{"compound": "β-GaSe", "space_group": "P63/mmc", "system": "sheet, 2 layers", "observed": "GaSe (P63/mmc): band gap = 3.5 eV (film, doped, 1 layer, 77 K, scanning tunnelling spectroscopy)", "method": "PBE0@PBE", "calculated energy gap [eV]": 2.95}
{"compound": "Hf2TiS6", "space_group": "C2/m", "system": "two-dimensional crystal, 1L", "method": "HSE06 hybrid DFT", "calculated energy gap [eV]": 1.45}
{"compound": "trigonal Te", "space_group": "P3221", "observed": "band gap = 0.34 eV (300 K)", "method": "LAK", "calculated energy gap [eV]": 0.61}
{"compound": "face-centered tetragonal In", "system": "(101) slab, d_slab = 12.9 Å", "observed": "bulk In (I4/mmm): band gap = 0 eV (a metal, no gap)", "method": "LDA (VWN)+SOC", "calculated energy gap [eV]": 0.00}
{"compound": "theta-Al2O3", "system": "(001) slab, d_slab = 21.7 Å", "observed": "bulk Al2O3 (θ, C2/m): band gap = 7.4 eV", "method": "DFT-LDA", "calculated energy gap [eV]": 3.01}
{"compound": "BiSbSeTe2", "space_group": "Cm", "method": "WC", "calculated energy gap [eV]": 0.33}
{"compound": "BN", "space_group": "P-6m2", "system": "two-dimensional crystal, 2 layers thick", "observed": "BN (P-6m2): optical gap = 5.83 eV (film, 1 layer, UV-vis absorption)", "method": "HSE06@PBE", "calculated energy gap [eV]": 5.72}
{"compound": "Sc2TiRu3", "space_group": "P-3m1", "method": "DFT (PBEsol)", "calculated energy gap [eV]": 0.00}
{"compound": "Cd2SnO4", "system": "(010) thin film, thickness ≈ 10 Å", "method": "HSE06 hybrid DFT", "calculated energy gap [eV]": 2.08}
{"compound": "RuCuAl4", "space_group": "P4/nmm", "system": "(100) slab, d_slab = 4.1 Å", "method": "DFT (PBE)", "calculated energy gap [eV]": 0.00}
{"compound": "ordered Hf0.5Zr0.5Se2", "space_group": "P2/m", "method": "HSE06 hybrid DFT", "calculated energy gap [eV]": 0.73}
{"compound": "YScAl3N5", "space_group": "Cm", "method": "DFT-LDA", "calculated energy gap [eV]": 1.30}
{"compound": "ordered Ba0.2Sr0.8", "space_group": "R-3m", "system": "(0001) slab, d_slab = 17.2 Å", "method": "DFT (PBEsol)", "calculated energy gap [eV]": 0.00}
{"compound": "alpha-alane (AlH3)", "system": "(11-20) slab, d_slab = 4.5 Å", "observed": "bulk AlH3 (R-3c): optical gap = 3.72 eV (powder, UV-vis diffuse reflectance absorption edge)", "method": "HSE06@PBE", "calculated energy gap [eV]": 4.13}
{"compound": "Bi2Te3", "space_group": "R-3m", "system": "two-dimensional crystal, 2 layers thick", "observed": "Bi2Te3 (rhombohedral tetradymite, R-3m): band gap = 0.14 eV (film, 10 layers, 300 K, ARPES)", "method": "DFT-LDA", "calculated energy gap [eV]": 0.54}
{"compound": "CdTe", "observed": "band gap = 1.56 eV (bulk)", "method": "HSE06 hybrid DFT", "calculated energy gap [eV]": 1.38}